{"compound": "MnGaGe", "space_group": "#129", "system": "spins alternating (001) planes", "method": "DFT (PBEsol)", "magnetic moment [Bohr magnetons per atom]": 0.00, "measured": "MnGaGe (P4/nmm): saturation moment per atom = 0.5533 μB (4.2 K, saturation magnetization)"}
{"compound": "CoNi2In3", "space_group": "#123", "method": "OFR2", "magnetic moment [Bohr magnetons per atom]": 0.11}
{"compound": "WMoCo", "space_group": "#156", "method": "DFT (PBEsol)", "magnetic moment [Bohr magnetons per atom]": 0.25}
{"compound": "ErOF (erbium oxyfluoride)", "space_group": "#166", "system": "-1% biaxial strain in the (0001) plane", "method": "DFT (PBEsol)", "magnetic moment [Bohr magnetons per atom]": 1.00}
{"compound": "MnPtCu2", "space_group": "#139", "system": "spins parallel", "method": "AM05", "magnetic moment [Bohr magnetons per atom]": 1.02}
{"compound": "Y2CoPt3Si4", "space_group": "P-4m2", "method": "r2SCAN+rVV10", "magnetic moment [Bohr magnetons per atom]": 0.10}
{"compound": "Ti2CrIr2NiAl2", "space_group": "#115", "method": "BEEF-vdW", "magnetic moment [Bohr magnetons per atom]": 0.13}
{"compound": "CuV2O6 (copper metavanadate)", "space_group": "#38", "method": "B3PW91", "magnetic moment [Bohr magnetons per atom]": 0.11}
{"compound": "ZrCo5", "space_group": "F-43m", "method": "hybrid DFT (HSE06)", "remark": "doubtful: the run may have ended in a false, metastable or unconverged electronic or spin state", "magnetic moment [Bohr magnetons per atom]": 1.36}
{"compound": "SrCo2O3", "space_group": "#65", "system": "+1.12% shear strain between [001] and [010]", "method": "DFT (PBEsol)", "remark": "doubtful", "magnetic moment [Bohr magnetons per atom]": 0.45}
{"compound": "Tl2MnF4", "space_group": "#139", "method": "LDA+U", "magnetic moment [Bohr magnetons per atom]": 0.71}
{"compound": "TiNiCo2", "space_group": "P4/mmm", "system": "at 5 GPa", "method": "DFT (PBEsol)", "magnetic moment [Bohr magnetons per atom]": 0.39}
{"compound": "GdCoGe3", "space_group": "Pmn21", "method": "LDA+U", "magnetic moment [Bohr magnetons per atom]": 1.40}
{"compound": "LiCrS2", "space_group": "#12", "system": "at 1.5 GPa", "method": "DFT (PBEsol)", "magnetic moment [Bohr magnetons per atom]": 0.00}
{"compound": "MnTe2", "space_group": "R-3m", "system": "-1.6% biaxial strain in the (0001) plane", "method": "r2SCAN+rVV10", "magnetic moment [Bohr magnetons per atom]": 1.05}
{"compound": "MnNbZn4", "space_group": "F-43m", "method": "DFT (PBEsol)", "magnetic moment [Bohr magnetons per atom]": 0.08}
{"compound": "Cu4P6N12O", "space_group": "I-43m", "method": "DFT (PBEsol)", "magnetic moment [Bohr magnetons per atom]": 0.17}
{"compound": "Fe13Ge3", "space_group": "#221", "system": "-1.5% uniaxial strain along [110]", "method": "DFT (PBEsol)", "magnetic moment [Bohr magnetons per atom]": 1.53}
{"compound": "Sr2CrTaO6", "space_group": "P4/mbm", "method": "DFT (PBEsol)", "remark": "not the ground state", "magnetic moment [Bohr magnetons per atom]": 0.29}
{"compound": "Rb2LiCrI6", "space_group": "P-3m1", "method": "hybrid DFT (HSE06)", "magnetic moment [Bohr magnetons per atom]": 0.30}
{"compound": "CeCoNiBi2", "space_group": "#129", "method": "DFT (PBEsol)", "magnetic moment [Bohr magnetons per atom]": 0.06}
{"compound": "BaCaMn8As4", "space_group": "#10", "method": "hybrid DFT (HSE06)", "magnetic moment [Bohr magnetons per atom]": 2.42}
{"compound": "ZnMoF6", "space_group": "#148", "method": "AM05", "magnetic moment [Bohr magnetons per atom]": 0.25}
{"compound": "FeZn5Cd", "space_group": "#40", "method": "GAM", "magnetic moment [Bohr magnetons per atom]": 0.28}
{"compound": "OsHBr2Cl4", "space_group": "#12", "system": "-1% biaxial strain in the (100) plane", "method": "HSE06+D3", "magnetic moment [Bohr magnetons per atom]": 0.38}
{"compound": "CrMn2Co", "space_group": "#225", "method": "DFT (PBEsol)", "remark": "doubtful", "magnetic moment [Bohr magnetons per atom]": 1.20}
{"compound": "CaMnO2", "space_group": "#123", "system": "spins up-up-down-down", "method": "hybrid DFT (HSE06)", "magnetic moment [Bohr magnetons per atom]": 0.00}
{"compound": "Sr3NiN2O", "space_group": "#123", "system": "+1.5% biaxial strain in the (001) plane", "method": "EV93", "magnetic moment [Bohr magnetons per atom]": 0.00}
{"compound": "CrNiF6", "space_group": "R-3", "system": "-3% biaxial strain in the (0001) plane, other dimensions held", "method": "DFT (r2SCAN)", "magnetic moment [Bohr magnetons per atom]": 0.00}
{"compound": "TiCoGe", "space_group": "#189", "system": "at 10 GPa", "method": "DFT-LDA", "magnetic moment [Bohr magnetons per atom]": 0.00}
{"compound": "Pr2O2S", "space_group": "P-3m1", "method": "HSEsol", "magnetic moment [Bohr magnetons per atom]": 0.80}
{"compound": "UAs2", "space_group": "Pnma", "system": "+3.6% biaxial strain in the (100) plane, other dimensions held", "method": "DFT (r2SCAN)", "magnetic moment [Bohr magnetons per atom]": 0.67}